DFT results

Within PBEsol, Ba₃ZrTi₂O₉ (space group Pmm2) (-1% [001] uniaxial strain) is found to have an average volume per atom of 13.3 Å3/atom. Within SevenNet-l3i5 (machine-learned potential), TaWAl₁₀ (space group P312) (-2.4% [112̄0] uniaxial strain) is found to have an average volume per atom of 15.6 Å3/atom. Within rSCAN, Ga5InAs6 (space group P3m1) is found to have an average volume per atom of 23.8 Å3/atom. ReSTe (space group F-43m) (-0.75% biaxial strain in the (001) plane) was studied in PBE, where its average volume per atom equals 21.8 Å3/atom. Experimentally, unstrained ReSTe (F-43m) has a volume of 21.11 Å³/atom (296 K, diffraction). AlIn2GaN2As2 (space group P2) (+0.8% uniaxial strain along [010]) was studied in MACE-MPA-0 (machine-learned potential), where its average volume per atom equals 18.9 Å3/atom. Within vdW-DF, BiCuSeO (space group P4/nmm) (biaxially strained by -3% in the (110) plane) is found to have an average volume per atom of 18.4 Å3/atom. TlIn3SbBi3 (space group Amm2) (-1.5% biaxial strain in the (001) plane) was studied in r2SCAN, where its average volume per atom equals 30.9 Å3/atom. ZrSi2O6 (space group C222) was studied in MACE-MPA-0 (machine-learned potential), where its average volume per atom equals 17.5 Å3/atom. Within PBE+D3(BJ), SnMoS₄ (space group Cm) is found to have an average volume per atom of 19.6 Å3/atom. Within PBE, beta-Si₃N₄ (space group P6₃/m) is found to have an average volume per atom of 10.6 Å3/atom. As measured, it has a volume of 10.40 Å³/atom (295 K, diffraction). Within PBE, Cr9GaGeSi (space group Pmm2) is found to have an average volume per atom of 11.9 Å3/atom. Within PET-MAD-S 1.6 (machine-learned potential), InGaS₂ (space group P4/mmm) is found to have an average volume per atom of 20.2 Å3/atom. ThCr2Si2-type Co₂ScSi₂ was studied in PET-OMAD-S (machine-learned potential), where its average volume per atom equals 13.2 Å3/atom. Within Buckingham (force field), TiO2-II (space group Pbcn) is found to have an average volume per atom of 10.0 Å3/atom. In experiments on TiO2 (P42/mnm), the volume is 10.39 Å³/atom (diffraction). Within PBEsol, cubic LiI (P = 4 GPa) is found to have an average volume per atom of 22.5 Å3/atom. Experimentally, LiI (Fm-3m) at ambient pressure has a volume of 27.00 Å³/atom (diffraction). Within PBE, NbCoNiAl (space group P4mm) is found to have an average volume per atom of 13.0 Å3/atom.